Computed values

Crystal, Space group, System, Functional, Remark, Result, measured
ordered W₀.₂₅Mo₀.₇₅Te₂, Pmm2, +2% biaxial strain parallel to (010), r2SCAN+rVV10, -, elastic strain energy 9.566 meV per atom; average in-plane stress (tensile positive) 2.924 GPa, -
ordered Ga₀.₇₅Al₀.₂₅N, P3m1, -0.75% strain applied along the [0001] axis, GGA-PBE, -, elastic strain energy 0.699 meV per atom; uniaxial tensile stress (negative in compression) -2.486 GPa, -
chalcopyrite MgSiN₂, I-42d, -, TPSS, -, theoretical Eg 3.5 eV, "MgSiN2 (wurtzite-type superstructure, orthorhombic, Pna21): band gap = 5.6 eV (powder, X-ray absorption and emission spectroscopy)"
AsSbSeTe₂, R3m, -, PBE+D3(BJ), -, average volume per atom 28 A^3/atom, -
ordered Hf₀.₅Ti₀.₅O₂, Pmmm, -, GGA-PBEsol, -, lattice parameter a 3.087 Å; lattice constant b 6.638 Å; cell parameter along the c axis 6.677 Å; theoretical density 7.048 g/cm³; mean NN distance 1.995 Å; smallest first-neighbour distance of hafnium 2.026 Å, Hf0.5Ti0.5O2 (Pbcn): density = 7.21 g/cm³
ordered CdSe₀.₅Te₀.₅, R3m, -, RPBE, -, energy relative to the P3m1 phase -1.88 meV per atom, -
NbTaLiNaO₆, R3, -, DFT-LDA, without LO-TO splitting, top zone-centre optical mode 924 cm⁻¹, -
Al3AsSe3, R3m, -, GGA-PBEsol, -, theoretical density 4.266 g/cm³; mean NN distance 2.615 Å; lattice parameter a 7.906 Å; cell parameter along the c axis 8.474 Å; average Al-site bond length (14 nearest neighbors) 3.418 Å, -
Hg2ZnS2Se, Cm, -, DFT-LDA, -, formation energy from the elements -0.4 eV per atom, -
rock-salt RbCl, Fm-3m, -, GW (G0W0 from LDA), -, theoretical lowest direct bandgap 7.748 eV, "band gap = 8.2 eV (rocksalt, 80 K, direct, Γ15(3/2)-Γ1 interband threshold, optical absorption)"
rutile NiF₂, -, -0.8% biaxial strain parallel to (001), r²SCAN, doubtful, theoretical lowest direct bandgap 3.070 eV, unstrained NiF2 (P42/mnm): band gap = 9.0 eV
double perovskite NbScBa₂O₆, -, -, GGA-PBEsol, -, theoretical density 6.146 g/cm³; mean NN distance 2.184 Å; lattice parameter a 8.191 Å; average Sc-site bond length (6 nearest neighbors) 2.104 Å, a = 8.234 Å (X-ray powder diffraction)